crystal; symmetry; system; functional; remark; result; experimental value
AlIr2Nb; Fm-3m, #225; -; r2SCAN+rVV10; -; formation energy per atom -0.59 eV/atom; -
YFrTe2; P63/mmc, #194; -; r2SCAN meta-GGA; -; εs 11.8; -
HfCuLiBr6; R3, #146; shear strain of +0.75% between the [1-100] and [0001] directions; HSE06+D3(BJ); -; calculated E_gap 3.35 eV; -
PtCoF6; R-3, #148; -1.6% isotropic strain within the (10-10) plane; r2SCAN meta-GGA; -; magnetic moment 0.38 Bohr magnetons per atom; -
Co2PdAl3; P-3m1; -; DFT (PBEsol); -; atomic volume 12.3 Å³ per atom; -
Ba4Ge2SeS7; P1, #1; -; DFT (PBEsol); -; atomic volume 27.1 Å³ per atom; -
Mo2Ti2Se5Te3; P3m1, #156; +3% isotropic strain within the (0001) plane; rVV10; -; atomic volume 25.0 Å³ per atom; -
cubic magnesium silicide; -; uniaxially strained by +1% along [111]; WC; -; atomic volume 21.4 Å³ per atom; unstrained Mg2Si (Fm-3m): volume = 21.22 Å³/atom (diffraction)
RuLaP; P63/mmc, #194; -; DFT (PBEsol); doubtful: the average over energy may be far from the value at the Fermi level itself, and can even change the other way; electronic density of states near the Fermi level (within about 0.2 eV) 0.909 states/eV per atom; -
TiHfN2; I41/amd, #141; -; SOGGA; -; formation energy per atom -1.94 eV/atom; -
Ca4ZnO5; I4; +1.8% shear strain between [001] and [110]; vdW-DF-cx; -; calculated E_gap 3.30 eV; -
Mg3Ba3AsP2H3; R3, #146; -; MACE-MPA-0 (machine-learned potential); -; "elastic constant C44 36.62 GPa; Poisson's ratio (Hill) 0.241; polycrystalline longitudinal sound velocity 4.657 km s⁻¹; transverse sound velocity vt of the polycrystalline aggregate 2.719 km s⁻¹; θD from elastic constants 322.2 K"; -
Pd3WMo2Hf6; Cmmm, #65; -; r2SCAN meta-GGA; -; atomic volume 18.1 Å³ per atom; -
HfRhPdAg; Pmmm; -; HSE06 hybrid DFT; -; calculated E_gap 0.00 eV; -
Pt3Cs2Te4; Fmmm, #69; -; DFT (PBEsol); -; "hole conductivity effective mass (directional harmonic mean) 0.494 m₀; VRH shear modulus G 7.08 GPa; modulus of elasticity (Hill average) 18.83 GPa; Poisson's ratio (Hill) 0.330; polycrystalline longitudinal sound velocity 1.911 km s⁻¹"; -
β-gallium oxide; -; -; HSE06+BSE; -; refractive index n at 589 nm with electron-hole interaction 1.960; refractive index = 1.9 (β, approximate, near infrared)